Calculations on CmPS (space group Pnma, #62) with r²SCAN+rVV10 yield a volume of 20 Å³ per atom.

Calculations on Mn2ScMoO6 (space group P1, #1) with DFT (r2SCAN) yield a net magnetization of 0.0 μB/atom.

With DFT (r2SCAN), we obtain for La2YMn3P3O3 (space group Pmmn, #59) a net magnetization of 0.0 μB/atom.

With hybrid DFT (HSE06), we obtain for lithium thiogallate (space group P2_12_12_1, #19) a calculated band gap of 4.0 eV. Measurements on LiGaS2 (orthorhombic Pna21) find a band gap of 4.15 eV (single crystal, optical absorption).

With DFT (PBE), we obtain for MgCoGa2 (space group Pnma) a formation enthalpy of -0.3 eV per atom.

With r²SCAN+U, we obtain for NaV2F6 (space group P4/nbm) (remark: the magnetic order is undecided) a net magnetization of 0.6 μB/atom.

With hybrid DFT (HSE06), we obtain for Pb2HgO2Cl2 (space group C2/m) a calculated minimum direct band gap of 3.75 eV, a crystal density of 7.41 g/cm3 and an energy relative to competing phases of -40 meV per atom.

With r²SCAN linear response, we obtain for Sr7Co2O10 (space group Immm) (transition: Néel) a Néel temperature in the mean-field approximation (linear response) of 628 K, a Weiss temperature from linear-response exchange parameters of -565 K, a width of the magnon spectrum calculated by linear response of 100 meV and a spin-wave velocity v_sw from linear-response theory of 51.9 km s⁻¹.

Calculations on marcasite-type manganese diantimonide with r²SCAN+rVV10 yield a crystal density of 6.98 g/cm3, an energy relative to competing phases of 29 meV per atom, a cohesive energy of the solid of 3.15 eV per atom and a D(E_F) of 0.34 per eV per atom.

Calculations on CoFe3O6 (space group Cm) with hybrid DFT (HSE06) yield a calculated minimum direct band gap of 2.65 eV and a crystal density of 4.92 g/cm3.

With hybrid DFT (HSE06), we obtain for Na2AuP (space group Cmcm, #63) a calculated band gap of 0.7 eV.

With optB86b-vdW, we obtain for HgSe6Br2 (space group C2/m) a crystal density of 5.67 g/cm3 and an energy relative to competing phases of 35 meV per atom.